Computed values

When a chlorine dopant on a tellurium site (site 3 of 3) in Pt2TiSe3Te3 [P3m1, No. 156] (site fraction 1/12) is calculated with SevenNet-l3i5 (machine-learned potential) (remark: doubtful: it includes the strain energy of another functional's geometry), the substitutional energy is 0.27 eV.
When a neutral Sc-on-Sr antisite in Sr2ScRuO6 [R-3] (30-atom cell) is calculated with hybrid DFT (HSE06) (remark: not the ground state; doubtful), the theoretical maximum bandgap in the neighbourhood of the Fermi energy is 1.488 eV.
We ran DFT (LDA) on the (100) surface of SrZnO2 [Pnma] (5.8 Å film) (remark: doubtful: the cells may differ in a second way, such as a distortion that only some of them made, so their differences needn't come from the stated change) and found that its CBM depth below vacuum is 3.21 eV.
When the Ni3Pt2Fe3Mn2 (110) surface [P4mm, No. 99] (3.7 Å thick film) is calculated with DFT (r2SCAN) (remark: not the ground state), the net spin moment is 2.13 μB/atom.
We ran HSE06+D3 on Sr2TeBr2 [R-3m, No. 166] and found that its lattice parameter a is 4.648 angstrom, its lattice parameter c is 30.21 angstrom, its calculated density is 4.079 g/cm^3, its mean nearest-neighbour distance is 3.120 angstrom and its average layer spacing d_avg is 10.07 angstrom.
We ran DFT-PBEsol on a film, in (11-20) orientation, of Ni2Pt2CoSi4 (approximately 8 Å thick) and found that its lattice parameter a is 6.733 angstrom, its b lattice parameter is 9.410 angstrom, its mean nearest-neighbour distance is 2.276 angstrom and its separation of the outermost nuclei along the surface normal is 6.254 angstrom.
We ran hybrid DFT (HSE06) on the (010) surface of SrInClBr2 [P21/m] (11.8 Å film) and found that its mean nearest-neighbour distance is 2.982 angstrom, its geometric slab thickness excluding atomic radii is 10.55 angstrom and its minimum distance between any two atoms is 2.847 angstrom.
We ran PET-OMat-S (machine-learned potential) on a germanium dopant on a tin site (site 3 of 3) in Sn6Mn6Sc [P6/mmm, No. 191] (site fraction 1/18) and found that its substitutional energy is -0.01 eV.
When the Ag5AuY6 (001) surface [P2/m, No. 10] (15.2 Å thick film) is calculated with hybrid DFT (HSE06), the vacuum work function is 3.36 eV.
When a neutral fluorine vacancy (next to 1 V) in VRb2F4 [I4/mmm, No. 139] (supercell size: 28 atoms, reference: pure elements) is calculated with hybrid DFT (HSE06) (remark: doubtful: it includes the strain energy of another functional's geometry), the defect formation energy is 6.28 eV.
When a nitrogen dopant on a carbon site (site 2 of 5) in TiSi3TaC5 [P3m1, No. 156] (site fraction 1/20) is calculated with DFT (r2SCAN), the lattice parameter a is 3.172 angstrom, the lattice parameter c is 13.31 angstrom, the mean distance between the dopant and its 4 nearest neighbours is 1.961 angstrom and the change in average atomic volume is -0.575 %.
When a neutral arsenic-on-phosphorus antisite (site 2 of 4) in AlGa7P4As4 [R3m, No. 160] (48-atom supercell) is calculated with MS0, the theoretical maximum bandgap in the neighbourhood of the Fermi energy is 1.538 eV and the theoretical energy of the lowest unoccupied state relative to the highest occupied state is 1.538 eV.
When an arsenic dopant on a germanium site in pyrite-type GeN2 [Pa-3, No. 205] (site fraction 1/8) is calculated with hybrid DFT (HSE06), the theoretical maximum bandgap in the neighbourhood of the Fermi energy is 1.354 eV and the theoretical energy of the lowest unoccupied state relative to the highest occupied state is 0.000 eV.
We ran DFT (r2SCAN) on the (11-20) surface of RuCo2Ni [R3m] (5.1 Å film) (remark: doubtful) and found that its surface formation energy is 2.47 J m-2.
We ran hybrid DFT (HSE06) on Ga substituting for Si (site 1 of 3) in Nb2W3Si3C8 [P3m1] (8.33% Ga) (remark: doubtful: the cell isn't fully relaxed) and found that its density of states N(E) averaged over approximately EF ± 0.4 eV is 0.307 states/eV per atom.
We ran hybrid DFT (HSE06) on AgTlI2 [I4/mcm] and found that its average volume per atom is 35.2 A^3/atom. In experiments on it, the volume is 33.30 Å³/atom (diffraction).
When SrCa5SeTe5 [Cm] is calculated with PET-MAD-S 1.6+D3(BJ) (machine-learned potential), the bulk modulus B0 is 42 GPa.
We ran AM05 on neutral interstitial copper in Ge5Si [C2, No. 5] (silicon-rich, 48 atoms/cell) (remark: doubtful: it includes the strain energy of another functional's geometry) and found that its defect formation energy is 0.89 eV.
When a gallium dopant on a mercury site in HgCu2SiSe2Te2 [Fmm2, No. 42] (site fraction 1/4) is calculated with DFT-PBEsol, the theoretical energy of the lowest unoccupied state relative to the highest occupied state is 0.000 eV.
When the Sc2MgN (11-20) surface [P63/mmc, No. 194] (8.0 Å thick film) is calculated with HSEsol (remark: doubtful: it includes the strain energy of another functional's geometry), the surface formation energy is 1.44 J m-2.
We ran SCAN+rVV10 on a (110) film of Al2PAs (about 8 Å thick, with Sb for the outermost As) and found that its VBM depth below vacuum is 5.58 eV.
When an arsenic dopant on a carbon site (site 6 of 6) in GeSi3C3Sn [P1, No. 1] (site fraction 1/12) is calculated with r2SCAN+SOC (remark: doubtful: it includes the strain energy of another functional's geometry), the substitutional energy is 0.63 eV.
When a platinum dopant on a scandium site in rhombohedral CuScO2 (site fraction 1/7) is calculated with PBEsol+SOC, the total spin magnetic moment of the cell is 0.975 μB, the highest spin moment of any atom is 0.522 μB and the largest absolute orbital contribution to an atom's magnetic moment is 0.096 μB.
When a scandium dopant on a calcium site (next to 12 Au and 2 Ca) in BiAu3Ca2 [P6/mmm, No. 191] (site fraction 1/12) is calculated with DFT (r2SCAN) (remark: doubtful), the density of states N(E) averaged over approximately EF ± 0.4 eV is 0.322 states/eV per atom.